First-principles data

Measurements on AgMg (beta', Pm-3m) find a bulk modulus of 66.2 GPa (single crystal, 250 K, from single-crystal elastic constants). We ran MACE-MPA-0 (machine-learned potential) on AgMg (space group R-3m) and found that its bulk modulus is 56 GPa.
Experimentally, ScLaO3 (Pnma) at ambient pressure has a volume of 13.31 Å³/atom (diffraction). When ScLaO3 (space group C2/m) (at 6 GPa) is calculated with PBE, the volume is 13.7 Å³/atom.
We ran PBEsol on Zn3Cd3Mg2O8 (space group P3m1) (-2.4% uniaxial strain along [0001]) and found that its mean transverse strain is 0.977 %.
Measurements on Si0.5Ge0.5 (diamond-type random alloy, Fd-3m) find a highest zone-centre phonon of 490 cm⁻¹ (film, 300 K, Raman scattering). We ran GFN1-xTB (tight binding) on SiGe (space group R-3m) (-1.5% biaxial strain in the (11-20) plane) (remark: without LO-TO splitting) and found that its top optical phonon is 412 cm-1.
When Sn2AgLi (space group P-3m1) is calculated with MACE-MPA-0 (machine-learned potential), the energy of formation is -0.10 eV/atom.
We ran GFN1-xTB (tight binding) on Bi2PbTe4 (space group I-4m2) (at 1.5 GPa) and found that its volume is 31.7 Å³/atom.
As measured, InSb (cubic, F-43m) has a band gap of 0.18 eV (300 K). We ran vdW-DF-C09 on wurtzite InSb (started as Cmc21) and found that its calculated band gap is 0.00 eV.
When NiMgO2 (space group R-3m) (+2.4% biaxial strain in the (0001) plane) is calculated with mBJ, the net moment is 0.00 μB/atom.
We ran PET-OMat-S+D3(BJ) (machine-learned potential) on MoWS2Se2 (space group P-6m2) (-0.5% uniaxial strain along [1-100]) and found that its energy relative to the unstrained cell is 0.279 meV/atom and its uniaxial stress, positive in tension is -0.959 GPa.
We ran PBE on Cr8PdSi2Sb4 (space group I-42m) and found that its volume is 15.3 Å³/atom.
We ran LDA on Ge2ZrSnO6 (space group Fm-3m) and found that its volume is 12.8 Å³/atom.
When MgNi4S6 (space group R-3) (-1.5% uniaxial strain along [0001], other dimensions held) is calculated with PBEsol, the density of states within about 0.4 eV of the Fermi level is 0.575 states/eV per atom, the energy relative to the unstrained cell is 2.020 meV/atom and the uniaxial stress, positive in tension is -2.813 GPa.
We ran MACE-MPA-0 (machine-learned potential) on ZnCdO2 (space group R3m) and found that its energy of formation is -1.31 eV/atom.
When NaTiSSe (space group Pmm2) is calculated with LDA, the energy of formation is -1.04 eV/atom.
When YSc3B2N6 (space group Cm) (-3% biaxial strain in the (100) plane) is calculated with PBEsol, the mean electron mass is 1.07 m_e.
When Ga2Al2N3As (space group Cm) (+1.5% uniaxial strain along [001]) is calculated with PBE, the density of states within about 0.2 eV of the Fermi level is 0.074 states/eV per atom, the energy relative to the unstrained cell is 1.622 meV/atom and the uniaxial stress, positive in tension is 2.494 GPa.
When Ca3AsSb (space group Pmm2) (+2% biaxial strain in the (001) plane, other dimensions held) is calculated with PBE, the energy relative to the unstrained cell is 6.150 meV/atom and the mean in-plane stress, positive in tension is 1.339 GPa.
When ZrYS2 (space group R-3m) is calculated with PBE, the density of states within about 0.2 eV of the Fermi level is 0.484 states/eV per atom and the mean Fermi velocity is 7.160 10⁵ m/s.
When LiNa5Se6 (space group P-62m) (at 3 GPa) is calculated with PBEsol, the change in volume is -8.957 %.
We ran PBEsol on a nanosheet of GaTlTe2 (-0.75% uniaxial strain in its plane, at right angles to a shortest lattice vector) and found that its energy relative to the unstrained cell is 0.349 meV/atom and its uniaxial stress, positive in tension is -0.339 N/m.
We ran PBE+U on Ca2Eu2In3Ge4 (space group C2/m) and found that its lattice constant a is 17.16 Å, its lattice constant b is 4.556 Å, its lattice constant c is 7.622 Å and its β of the conventional cell is 106.8 °.
When a nanosheet of MoSeTe (+3.6% biaxial strain in its plane) is calculated with HSE06@PBE, the calculated smallest direct gap is 1.347 eV.
When PbGaAu4 (space group R3) (at 12 GPa) is calculated with PBEsol, the change in volume is -9.807 %.
We ran PET-OMAD-S (machine-learned potential) on Al4P3N (space group P-43m) and found that its bulk modulus is 101 GPa.
We ran PET-OMat-S (machine-learned potential) on Ni3Pt3FeMn (space group Pmm2) and found that its lowest optical phonon at the zone centre (negative if imaginary) is 87.05 cm⁻¹.
In experiments on CdSO4 (Pmn21), the volume is 12.12 Å³/atom (diffraction). When CdSO4 (space group Cmcm) is calculated with PBE, the volume is 13.1 Å³/atom.
When SnMg2SiN4 (space group C2) (at 4 GPa) is calculated with PBE, the volume is 12.1 Å³/atom.
We ran GFN1-xTB (tight binding) on MoWSSe3 (space group P3m1) (+0.8% uniaxial strain along [11-20]) and found that its volume is 18.9 Å³/atom.
When GaAl3As4 (space group Amm2) (+2.4% biaxial strain in the (100) plane, other dimensions held) is calculated with PBEsol, the lowest optical phonon at the zone centre (negative if imaginary) is 67.61 cm⁻¹.
When chalcopyrite MgSiP2 (space group I-42d) is calculated with SevenNet-0 (machine-learned potential), the elastic constant C44 is 32.92 GPa, the Poisson's ratio (Hill average) is 0.339, the longitudinal speed of sound in a polycrystal is 6.824 km/s, the transverse speed of sound in a polycrystal is 3.371 km/s and the elastic Debye temperature is 407.1 K.
When Ir3Mn3La2Ge4 (space group P2/m) (+1.5% biaxial strain in the (001) plane, other dimensions held) is calculated with PBE, the net moment is 0.63 μB/atom.
When a sheet of WMoSe4 (+1% biaxial strain in its plane) is calculated with PBE, the ionization energy is 5.27 eV.